DFT results

Crystal, Space group, System, experimental value, Functional, Remark, Result
tetragonal Ru2NiAl2, No. 107, uniaxially strained by +2.4% along [001], -, PET-OMat-S (machine-learned potential), -, "energy relative to the unstrained cell 2.751 meV/atom; uniaxial stress, positive in tension 2.813 GPa"
tetragonal CaSc2Ni, No. 123, -, -, MACE-MPA-0 (machine-learned potential), -, shear modulus (Hill average) 24.53 GPa; Young's modulus (Hill average) 63.11 GPa; elastic constant C11 102.6 GPa; elastic constant C12 23.28 GPa; elastic constant C13 29.01 GPa; elastic constant C33 77.42 GPa
orthorhombic ScB3N4, No. 38, Ima2 ordering, -, DFT-PBEsol, doubtful: a label or description may not fit the structure that was computed, extinction coefficient at 193 nm 1.148
rhombohedral Al7As3Sb4, No. 160, -, -, MGGAC, -, calculated smallest direct gap 1.604 eV
hexagonal Ta2RuN3, No. 174, -, -, PET-OMat-S (machine-learned potential), -, volume 11.5 Å³ per atom
rhombohedral LiSbSe2, No. 166, -, -, vdW-DF3-opt1, -, mean electron effective mass 0.18 electron masses
monoclinic HfTaW2C4, No. 12, -, -, vdW-DF-cx, -, calculated band gap 0.00 eV
SiGe, I-4m2, -, -, PET-MAD-S 1.6 (machine-learned potential), -, formation energy 0.44 eV per atom
weberite Na2NiCrF7, -, -, -, PBE0, -, largest spin moment on one atom 2.901 μB
RbPbBi, P63mc, -, -, GW (G₀W₀@HSE06), -, calculated smallest direct gap 0.679 eV
orthorhombic Ag7Mg, No. 69, -, -, DFT-r2SCAN, -, density of states within about 0.2 eV of the Fermi level 0.265 states/eV per atom; shear modulus (Hill average) 27.95 GPa; Young's modulus (Hill average) 76.39 GPa; Poisson's ratio (Hill average) 0.367; longitudinal speed of sound in a polycrystal 3.775 km/s; transverse speed of sound in a polycrystal 1.732 km/s
orthorhombic Cs4Ca2Cl4IBr3, No. 38, uniaxially strained by +1% along [010], -, PET-MAD-S 1.6 (machine-learned potential), -, volume 38.9 Å³ per atom
rhombohedral Sc4PdAu2Ga, No. 166, -, -, optB88-vdW, -, density of states within about 0.2 eV of the Fermi level 0.742 states/eV per atom
Ta3Ir2PdGaAlIn, Pm, -0.75% uniaxial strain along [001], -, DFT-r2SCAN, -, longest distance from In to its first shell of neighbours 3.016 Å; mean transverse strain 0.254 %
orthorhombic Ca3LaNP2, No. 71, -, -, r²SCAN+rVV10, doubtful, hole mass (harmonic mean over directions) 0.494 m_e
orthorhombic IrFeZn6, No. 25, -, -, optPBE-vdW, not the ground state, volume 14.1 Å³ per atom
tetragonal Rh3Ni5, No. 119, -, -, HSE12s, doubtful: the cell isn't fully relaxed, volume 12.9 Å³ per atom
orthorhombic ordered Co2Si0.5Ge0.5, No. 26, -, -, DFT-r2SCAN, -, net magnetic moment 0.53 μB per atom
tetragonal Pt5NiZn4, No. 123, -, -, DFT-r2SCAN, -, lattice constant a 3.114 Å; lattice constant c 14.43 Å; density 15.38 g/cm³; mean distance to the nearest neighbour 2.624 Å
rock-salt CaO, Fm-3m, -1.2% uniaxial strain along [110], -, TM, -, "energy relative to the unstrained cell 1.468 meV/atom; uniaxial stress, positive in tension -2.441 GPa"
triclinic C12H4I4O2S4, No. 2, external pressure of 1.5 GPa, "C12H4I4O2S4 (P-1) at ambient pressure: volume 17.76 Å³/atom (300 K, diffraction)", optPBE-vdW, -, volume 16.1 Å³ per atom
monoclinic Ti2WAl2, No. 12, under biaxial strain of +1.2% in the (001) plane, -, DFT-PBEsol, -, "density of states within about 0.2 eV of the Fermi level 0.738 states/eV per atom; energy relative to the unstrained cell 4.328 meV/atom; mean in-plane stress, positive in tension 3.458 GPa"
cubic Nb6GaPt, No. 200, -, -, SevenNet-0 (machine-learned potential), -, longitudinal speed of sound in a polycrystal 4.976 km/s; transverse speed of sound in a polycrystal 2.207 km/s; elastic Debye temperature 284.8 K
hexagonal GeSe, No. 194, under biaxial strain of +2.4% in the (10-10) plane, unstrained GeSe (Pnma): volume 22.57 Å³/atom (diffraction), DFT-HSE06, -, volume 23.1 Å³ per atom
hexagonal CaZnGe, No. 194, -, -, DFT-HSE06, -, elastic constant C33 64.31 GPa; elastic constant C44 37.78 GPa; Poisson's ratio (Hill average) 0.172; longitudinal speed of sound in a polycrystal 5.007 km/s; transverse speed of sound in a polycrystal 3.150 km/s; elastic Debye temperature 368.3 K
orthorhombic Cd6SSe2Te3, No. 25, -, -, DFT-PBEsol, -, hole mass (harmonic mean over directions) 0.132 m_e; shear modulus (Hill average) 14.72 GPa; Young's modulus (Hill average) 39.99 GPa; Poisson's ratio (Hill average) 0.359; longitudinal speed of sound in a polycrystal 3.432 km/s
monoclinic La2Sc4As2S, No. 8, under biaxial strain of -2.4% in the (001) plane, -, DFT-PBEsol, -, volume 22.4 Å³ per atom
triclinic MnAu2Ag6, No. 2, uniaxially strained by -1% along [100], -, DFT-HSE06, -, net magnetic moment 0.51 μB per atom
rhombohedral In3Al2P4As, No. 160, -, -, SOGGA11, -, formation energy -0.38 eV per atom
rhombohedral In2Ga3N2Sb3, No. 160, -, -, GAM, doubtful: it includes the strain energy of another functional's geometry, formation energy 0.36 eV per atom
B2 WMo, Pm-3m, +2% biaxial strain in the (001) plane, -, DFT-r2SCAN, without LO-TO splitting, highest zone-center phonon frequency 179 cm⁻¹
trigonal Mo2IrO6, No. 164, external pressure of 5 GPa, -, DFT-HSE06, not the ground state, net magnetic moment 0.43 μB per atom